{"formula": "MnRuAl", "sg": "P4/nmm", "xc": "PET-OMat-S (machine-learned potential)", "V/N [Å³/atom]": 12.6}
{"formula": "Pt2SnNbSe8", "sg": "P2/m", "xc": "optB88-vdW", "V/N [Å³/atom]": 24.0}
{"formula": "SrGeNb2O8", "sg": "C2/m", "xc": "mBEEF", "V/N [Å³/atom]": 15.4}
{"formula": "Sc2Y2Se3S", "sg": "Pm", "case": "-3% biaxial strain in the (001) plane", "xc": "DFT (PBEsol)", "V/N [Å³/atom]": 20.1}
{"formula": "Te2Se", "sg": "P63mc", "case": "at 3 GPa", "xc": "CHGNet 0.3.0+D3(BJ) (machine-learned potential)", "V/N [Å³/atom]": 25.6}
{"formula": "ZnNiFe2N", "sg": "P4/mmm", "xc": "r²SCAN+rVV10", "V/N [Å³/atom]": 10.7}
{"formula": "Ga2Co2LaB", "sg": "P4/mmm", "xc": "DFT (r2SCAN)", "V/N [Å³/atom]": 15.1}
{"formula": "AlSb", "sg": "P42/mnm", "xc": "DFT-LDA", "V/N [Å³/atom]": 30.3, "observed": "AlSb (F-43m): volume = 28.86 Å³/atom (diffraction)"}
{"formula": "Ti2CAs", "sg": "R3m", "xc": "mBEEF", "V/N [Å³/atom]": 13.0}
{"formula": "AlAuZr", "sg": "P-6m2", "xc": "DFT (r2SCAN)", "V/N [Å³/atom]": 18.5}
{"formula": "MnV3Ti2", "sg": "R-3m", "xc": "DFT (r2SCAN)", "V/N [Å³/atom]": 14.1}
{"formula": "TlTeS", "sg": "P1", "case": "+0.75% biaxial strain in the (001) plane", "xc": "hybrid DFT (HSE06)", "V/N [Å³/atom]": 33.1}
{"formula": "RbAg2AuS2", "sg": "C2/m", "xc": "HSE12", "V/N [Å³/atom]": 31.0}
{"formula": "IrSc4", "sg": "P-1", "xc": "PET-OMat-S (machine-learned potential)", "V/N [Å³/atom]": 21.6}
{"formula": "TiVSiC3", "sg": "P3m1", "xc": "DFT (r2SCAN)", "V/N [Å³/atom]": 11.6}
{"formula": "GaY3O6", "sg": "Cmc21", "xc": "SevenNet-l3i5 (machine-learned potential)", "V/N [Å³/atom]": 13.7}